DFT results

According to DSH, monoclinic As2Se3 (-1% [001] uniaxial strain) (remark: doubtful: the k-points may have missed a band edge, or a crossing of bands) has a calculated bandgap of 2.1 eV. As measured, unstrained As2Se3 (monoclinic, P21/c) has an optical gap of 2.0 eV (single crystal, 10 K, direct-transition fit to absorption edge). At the HSE06+D3(BJ) level, HfSnS4 [P-3m1] (on the lattice of HfTiS4) shows a calculated bandgap of 1.5 eV. According to WC, NaSrGaF6 [P312] has a calculated bandgap of 6.3 eV. According to r2SCAN+rVV10, TaNb6VSe4 [I4mm] has a calculated bandgap of 0.0 eV. At the HISS level, KAlSiO4 [I-4] (under biaxial strain of +1.2% in the (110) plane) shows a calculated bandgap of 7.3 eV. According to HSE06 hybrid DFT, NiAgBi4 [P4/mmm] has a calculated bandgap of 0.0 eV. At the r2SCAN meta-GGA level, InGa2AlP4 [Pmm2] shows a calculated bandgap of 1.7 eV. According to PBEsol+DMFT, Au2AgNiIn2 [C2] (under biaxial strain of +3% in the (010) plane) has a calculated bandgap of 0.0 eV. At the HSE06 hybrid DFT level, SrSbAs [Cmcm] shows a calculated bandgap of 0.0 eV. According to HSE06 hybrid DFT, HfZr2Ag [Cmmm] has a calculated bandgap of 0.0 eV. According to HSE06 hybrid DFT, Nb3Ti2Mo [Amm2] (on the lattice of Nb3W2Mo) has a calculated bandgap of 0.0 eV. According to r2SCAN meta-GGA, alpha-Ti [P63/mmc] (under biaxial strain of +1% in the (10-10) plane) has a calculated bandgap of 0.0 eV. Experimentally, unstrained Ti (P63/mmc) has a band gap of 0 eV (a metal, no gap). According to r2SCANh, CdZn3O4 [P-4m2] (+0.5% [001] uniaxial strain) has a calculated bandgap of 1.5 eV. Experiment gives CdZn3O4 (alloy, P63mc) a band gap of 2.46 eV (film, near-band-edge luminescence). At the DD-RSH-CAM level, ScGa2AlN4 [Amm2] (+1.5% [100] uniaxial strain) shows a calculated bandgap of 3.9 eV. According to MN12-SX, calcite CaCO3 [R-3c] has a calculated bandgap of 7.1 eV. At the HSE06 hybrid DFT level, Rb3KPo2 [P-4m2] shows a calculated bandgap of 2.1 eV.